Within AM05, monoclinic SiO₂ (space group C2/c) (ε_biax = +1.6% in the (010) plane, all other strains zero) is found to have an E_strain of 1.765 meV/atom and an avg. in-plane stress (+ = tension) of 1.522 GPa.

monoclinic Hf₃CN₂ (space group C2/m) was studied in DFT-LDA, where its DOS within ~0.4 eV of E_F equals 0.247 states/eV per atom and its ΔE relative to the C2/m ordered structure (50% unlike pairs) equals 9.678 meV/atom.

Within AM05, A-type La₂O₃ (under 3 GPa) is found to have a calculated energy gap of 3.8 eV. In the lab, La2O3 (P-3m1) at ambient pressure shows a band gap of 5.4 eV (single crystal, optical absorption edge).

Within vdW-DF-C09, PtSeS (space group P-3m1) is found to have an isotropic shear modulus μ (Hill approximation) of 39.48 GPa, an E_Hill of 97.30 GPa, a C11 of 199.2 GPa, a C12 of 66.57 GPa, a C13 of 41.41 GPa and a C33 of 39.33 GPa.

tetragonal Nb₄CN₂ (space group I4/mmm) (-0.75% equibiaxial strain in (001)) was studied in r²SCAN, where its DOS within ~0.2 eV of E_F equals 0.436 states/eV per atom, its E_strain equals 2.941 meV/atom and its avg. in-plane stress (+ = tension) equals -5.023 GPa.

Within GGA-PBE, CuPt-ordered GaAlAs2 (space group R3m) is found to have a V/N of 24 Å^3/atom.

Within rigid-ion Morse (force field), cubic CaTiO3 (space group Pm-3m) (at 16 GPa) is found to have a V/N of 11 Å^3/atom. Experimentally, CaTiO3 (Pnma) at ambient pressure has a volume of 11.18 Å³/atom (diffraction).

Within PW91, Sn5SiGe6 (space group P31m) (+2% biaxial strain in the (0001) plane) is found to have a V/N of 30 Å^3/atom.